DFT results

When Ti₂InC (P6₃/mmc, No. 194) is calculated with PBE0 (remark: without LO-TO splitting), the ω_max(Γ) is 656 cm⁻¹.

As measured, LaIn3 (Pm-3m) has a Debye temperature of 170 K (AuCu3 type, calorimetric, specific heat). We ran r²SCAN0 on LaIn₃ (Pm-3m, No. 221) and found that its θD is 242 K.

In experiments on CsF (Fm-3m), the refractive index is 1.506 (cubic, single crystal, at 300 nm, 298 K). When NaCl-type cesium fluoride (at the r2SCAN geometry) is calculated with PBEsol (remark: on the structure from r²SCAN, of the electrons alone, at long wavelengths), the refractive index (RI) is 1.54 and the linear birefringence is 0.000.

We ran r²SCAN+D4 on cubic thallium cadmium sulfate and found that its bulk modulus B is 33 GPa.

When Be₃Mn₄Si₃O₁₂S (P-43n, No. 218) is calculated with optB88-vdW, the Mn spin moment is 3.92 μ_B.

When vacancy-ordered double perovskite rubidium hexabromostannate is calculated with BEEF-vdW, the formation energy from the elements is -1.26 eV per atom.

Experimentally, ScPd (Pm-3m) has a formation enthalpy of -179 kJ/mol, or -0.926 eV/atom. We ran PBE on CsCl-type ScPd and found that its formation energy from the elements is -0.90 eV per atom.

When vacancy-ordered double perovskite Cs2SnBr6 (Fm-3m) is calculated with rVV10, the formation energy from the elements is -1.27 eV per atom.

In experiments on Cs2HgSn3Se8 (P212121), the volume is 33.20 Å³/atom (293 K, diffraction). When Cs₂HgSn₃Se₈ (P2₁2₁2₁, No. 19) is calculated with BEEF-vdW, the atomic volume is 38.2 Å³ per atom.

Experimentally, CsBr (Pm-3m) has a zone-centre LO phonon of 112 cm⁻¹ (infrared reflectivity oscillator fit). We ran RPBE on CsCl-type cesium bromide and found that its maximum phonon frequency at Γ with the non-analytical term correction is 89.5 cm⁻¹ and its long-wavelength LO phonon frequency ωLO is 89.5 cm⁻¹.

When LiGdF4 (I41/a) is calculated with PBEsol, the electronic dielectric constant is 2.47.

In the lab, BaSe (Fm-3m) shows a volume of 35.94 Å³/atom (diffraction). We ran revPBE+D3 on NaCl-type barium selenide and found that its atomic volume is 35.5 Å³ per atom.